| Crystal | Space group | Case | Method | Remark | Calculated band gap E_g [eV] | experiment |
|---|---|---|---|---|---|---|
| MoVS4 | Pmma | ultrathin sheet, 2 layers | LDA | - | 0.00 | - |
| NaGaTe2(1 0 1) surface | I4/mcm | 13.0 Å film | HSE06@PBE | - | 1.39 | - |
| Ta2C | - | (11-20) slab, about 8 Å thick, with Zr for the outermost Ta | PBEsol | - | 0.00 | - |
| TiNbGeSi3(1 0 0) surface | C2 | 4.2 Å film | r2SCAN | - | 0.00 | - |
| InGaAl2AsSb3 | Pm | - | r2SCAN | - | 0.42 | - |
| ZrSnSe4 | - | ultrathin sheet | SCAN | - | 0.00 | - |
| PtTe | - | (10-10) film, about 7 Å thick, with S for the outermost Te | PBE | - | 0.00 | - |
| beta-GaS | - | ultrathin sheet, 3 layers | PBE | - | 1.83 | GaS (hexagonal layered, P63/mmc): optical gap = 3.02 eV (few layers, film, 2 layers, UV-visible absorption spectroscopy) |
| ilmenite-type LiNbO3 | R-3 | (10-11) surface, 17.3 Å film | HSE06@PBE | - | 5.59 | bulk LiNbO3 (trigonal, R3c): band gap = 4.2 eV (single crystal) |
| KC | Immm | - | HSE03 | - | 4.27 | - |
| Ti2SeS | P-6m2 | - | PBEsol | - | 0.00 | - |
| ZrSnS2Se2 | Pm | ultrathin sheet, 2 layers | HSE03 | doubtful: so small a gap may close between the k-points | 0.04 | - |
| Nb3MoS8 | Cm | ultrathin sheet, 1 layer | rev-vdW-DF2 | - | 0.00 | - |
| Li3PSe3S | Cm | - | PBE+D3(BJ) | - | 1.90 | - |
| Li2O | Fm-3m | - | HSE06+D3(BJ) | - | 6.60 | band gap = 8.0 eV |
| Mo2WGeSi5 | Cm | - | PBE | - | 0.00 | - |
| LaYSb2(11-20) surface | R-3m | 4.5 Å film | PBE | - | 0.69 | - |
| InAl3(0001) surface | P6_3/mmc | 10.3 Å film | PBE | - | 0.00 | - |
| antifluorite Mg2Sn(1 1 0) surface | - | 11.9 Å film | PBE+D3(BJ) | - | 0.00 | bulk Mg2Sn (antifluorite, Fm-3m): band gap = 0.33 eV (0 K) |
| Al6P4SbAs(0 1 0) surface | Cm | 17.9 Å film | PBE0@PBE | - | 1.85 | - |
| AlBN2 | Amm2 | - | r2SCAN+rVV10 | - | 3.59 | - |
| SrCu2S2(1 0 1) surface | I4/mmm | 10.7 Å film | r2SCAN0 | - | 2.64 | - |
| LaGa2(0 0 1) surface | Imma | 4.2 Å film | r2SCAN | - | 0.00 | bulk LaGa2 (P6/mmm): band gap = 0 eV (a metal, no gap) |
| Pd3Pt2NiSi3 | Pm | - | LDA | - | 0.00 | - |